Simulation summary

crystal; space group; system; theory; remark; result; experimental value
fcc Ir; Fm-3m; +3.6% uniaxial strain along [001]; DFT (PBE); -; "ρ0λ within the basal plane 3.912 10⁻¹⁶ Ω m²; ρλ along the c-axis 3.516 10⁻¹⁶ Ω m²; elastic strain energy 24.60 meV/atom; applied uniaxial stress (σ > 0 for tension) 14.47 GPa"; -
WTiC₂; P6̄m2; using the WMoC₂ cell parameters; DFT (PBEsol); -; "near-Fermi-level density of states (DOS, window half-width ≈ 0.2 eV) 0.690 states/eV per atom; mean Fermi speed 2.754 10⁵ m/s; Drude plasma energy ħω_p averaged over directions 4.176 eV; Drude ħω_p (ab-plane component) 4.414 eV; Drude plasma energy ħω_p along the c axis 3.654 eV; ρ × λ (directional average) 9.956 10⁻¹⁶ Ω m²"; -
hafnium diphosphide; P6/mmm; -; DFT (PBEsol); without LO-TO splitting; top zone-centre optical mode 297 cm-1; -
HfSiC₂; P3m1; at p = 2 GPa; HSE06@PBE; -; computed minimum direct band gap 2.101 eV; -
1T-palladium ditelluride; -; -4.5% [112̄0] uniaxial strain, lateral dimensions fixed; DFT (r2SCAN); -; "near-Fermi-level density of states (DOS, window half-width ≈ 0.2 eV) 0.450 states/eV per atom; mean Fermi speed 7.140 10⁵ m/s; Drude plasma energy ħω_p averaged over directions 5.824 eV; elastic strain energy 18.49 meV/atom; applied uniaxial stress (σ > 0 for tension) -5.410 GPa"; PdTe2 (P-3m1): plasma energy = 4.5 eV (roughly, in the basal plane, at a low temperature, from the optical conductivity's spectral weight, on a single crystal)
NbRhCoAl; P4mm; -; DFT (PBEsol); without LO-TO splitting; top zone-centre optical mode 345 cm-1; -
Ca2PBr; R-3m; on the lattice of Ca2PI; HSE06@PBE; -; computed bandgap energy 2.56 eV; -
rock-salt lead selenide; Fm3̄m; at p = 8 GPa; PET-OMAD-S (machine-learned potential); without LO-TO splitting; top zone-centre optical mode 101 cm-1; PbSe (NaCl type, Fm-3m) at ambient pressure: zone-centre TO phonon = 44 cm⁻¹ (77 K)